Computed values

With rev-vdW-DF2, we obtain for YTlSe₃ (yttrium thallium selenide) (R3m, #160) (remark: without LO-TO splitting) a highest-frequency Γ mode without LO–TO splitting of 203 1/cm. With N12, we obtain for GaAlP₂ (gallium aluminum phosphide) (R3m, #160) (+1.5% biaxial strain in the (0001) plane) (remark: without LO-TO splitting) a highest-frequency Γ mode without LO–TO splitting of 442 1/cm. Calculations on the Cd-La-Sn compound CdLaSn (P6₃/mmc, #194) with SevenNet-0 (machine-learned potential) (remark: without LO-TO splitting) yield a highest-frequency Γ mode without LO–TO splitting of 148 1/cm. Calculations on the Sr-Ag-Sn compound SrAg₂Sn₃ (P6/mmm, #191) with HSE06 hybrid DFT (remark: without LO-TO splitting) yield a highest-frequency Γ mode without LO–TO splitting of 170 1/cm. Calculations on MgAs₂ (magnesium arsenide) (I4₁22, #98) with PET-OMat-S+D3(BJ) (machine-learned potential) (remark: without LO-TO splitting) yield a highest-frequency Γ mode without LO–TO splitting of 307 1/cm. Calculations on ScAl₂Si (scandium aluminum silicide) (I4/mmm, #139) with GGA-PBEsol (remark: without LO-TO splitting) yield a highest-frequency Γ mode without LO–TO splitting of 348 1/cm. Calculations on InGa₂AlSb₄ (indium gallium aluminum antimonide) (R3m, #160) with GGA-PBEsol (remark: without LO-TO splitting) yield a highest-frequency Γ mode without LO–TO splitting of 314 1/cm. With HSE06 hybrid DFT, we obtain for the Sc-Zr compound Sc₄Zr (I4/m, #87) (remark: without LO-TO splitting) a highest-frequency Γ mode without LO–TO splitting of 219 1/cm. With GGA-PBEsol, we obtain for the Ta-Ir compound TaIr (P4/mmm, #123) (remark: without LO-TO splitting) a highest-frequency Γ mode without LO–TO splitting of 179 1/cm. Calculations on KLiCdSe₂ (potassium lithium cadmium selenide) (I4̄m2, #119) with PET-OMAD-S (machine-learned potential) (remark: without LO-TO splitting) yield a highest-frequency Γ mode without LO–TO splitting of 320 1/cm. Calculations on In₄SbBi₃ (P4̄3m, #215) with HSE12s (remark: without LO-TO splitting) yield a highest-frequency Γ mode without LO–TO splitting of 163 1/cm. Calculations on La2Ni2GeSi (P-6m2) with DFT-LDA (remark: without LO-TO splitting) yield a highest-frequency Γ mode without LO–TO splitting of 325 1/cm. Calculations on the V-Nb-Ru compound V₃NbRu₂ (P4/mmm, #123) with GGA-PBEsol (remark: without LO-TO splitting) yield a highest-frequency Γ mode without LO–TO splitting of 294 1/cm. Calculations on Ru3RhSn8 (P422) with GGA-PBEsol (remark: without LO-TO splitting) yield a highest-frequency Γ mode without LO–TO splitting of 236 1/cm. With GGA-PBEsol, we obtain for germanium carbide (P4₂/mnm, #136) (on the lattice of SiC) (remark: without LO-TO splitting) a highest-frequency Γ mode without LO–TO splitting of 984 1/cm. With SevenNet-0 (machine-learned potential), we obtain for Ba2SrP2O6 (C2/m) (on the lattice of Ba2SrB2O6) (remark: without LO-TO splitting) a highest-frequency Γ mode without LO–TO splitting of 1017 1/cm. Calculations on Ca₂PH (P3̄m1, #164) with DFT-LDA (remark: without LO-TO splitting) yield a highest-frequency Γ mode without LO–TO splitting of 549 1/cm. Calculations on CoNiB₂ (cobalt nickel boride) (Amm2, #38) with MACE-MPA-0 (machine-learned potential) (remark: without LO-TO splitting) yield a highest-frequency Γ mode without LO–TO splitting of 692 1/cm. Calculations on SrAg₂PtGe (strontium silver platinum germanide) (I4mm, #107) with GGA-PBEsol (remark: without LO-TO splitting) yield a highest-frequency Γ mode without LO–TO splitting of 242 1/cm. With PET-MAD-S 1.6 (machine-learned potential), we obtain for PtAu5 (C2/m) (at 12 GPa) (remark: without LO-TO splitting) a highest-frequency Γ mode without LO–TO splitting of 179 1/cm. Calculations on the Ti-Co-Al compound Ti₂CoAl₈ (P4/mmm, #123) with MACE-MPA-0 (machine-learned potential) (remark: without LO-TO splitting) yield a highest-frequency Γ mode without LO–TO splitting of 368 1/cm. Calculations on Ba₂GeSe₄ (Ama2, #40) with GGA-PBEsol (remark: without LO-TO splitting) yield a highest-frequency Γ mode without LO–TO splitting of 271 1/cm. With GGA-PBEsol, we obtain for the Cu-Ni-Co compound CuNiCo₄ (F4̄3m, #216) (remark: without LO-TO splitting) a highest-frequency Γ mode without LO–TO splitting of 449 1/cm. Calculations on bismuth oxysulfide (P3̄m1, #164) with GGA-PBEsol (remark: without LO-TO splitting) yield a highest-frequency Γ mode without LO–TO splitting of 377 1/cm. Calculations on Ta2Cu (Fmmm) with r2SCAN meta-GGA (remark: without LO-TO splitting) yield a highest-frequency Γ mode without LO–TO splitting of 207 1/cm. Calculations on manganese disulfide (R3̄m, #166) with DFT-LDA (remark: doubtful; without LO-TO splitting) yield a highest-frequency Γ mode without LO–TO splitting of 357 1/cm. As measured, MnS2 (pyrite, Pa-3) has a highest zone-centre phonon of 480 cm⁻¹ (powder, Raman scattering in diamond anvil cell). With GGA-PBEsol, we obtain for Na₂WO₂F₄ (C2/m, #12) (remark: without LO-TO splitting) a highest-frequency Γ mode without LO–TO splitting of 881 1/cm. With PET-OMat-S (machine-learned potential), we obtain for Ca₂Bi₂O₇ (calcium bismuth oxide) (C2/m, #12) (remark: without LO-TO splitting) a highest-frequency Γ mode without LO–TO splitting of 673 1/cm. Calculations on A15 Nb₃Au with PET-MAD-S 1.6 (machine-learned potential) (remark: without LO-TO splitting) yield a highest-frequency Γ mode without LO–TO splitting of 269 1/cm. Calculations on CaC2-type barium peroxide (+1.5% uniaxial strain along [001], other dimensions held) with GGA-PBEsol (remark: without LO-TO splitting) yield a highest-frequency Γ mode without LO–TO splitting of 908 1/cm. In the lab, unstrained BaO2 (I4/mmm) shows a highest zone-centre phonon of 843 cm⁻¹ (powder, Raman). Calculations on Hg₂Zn₃S₂Te₃ (R3m, #160) (+4.5% shear strain between [1-100] and [11-20]) with r2SCAN meta-GGA (remark: without LO-TO splitting) yield a highest-frequency Γ mode without LO–TO splitting of 309 1/cm. Calculations on LiZnGe (lithium zinc germanide) (F4̄3m, #216) with GGA-PBEsol (remark: without LO-TO splitting) yield a highest-frequency Γ mode without LO–TO splitting of 450 1/cm.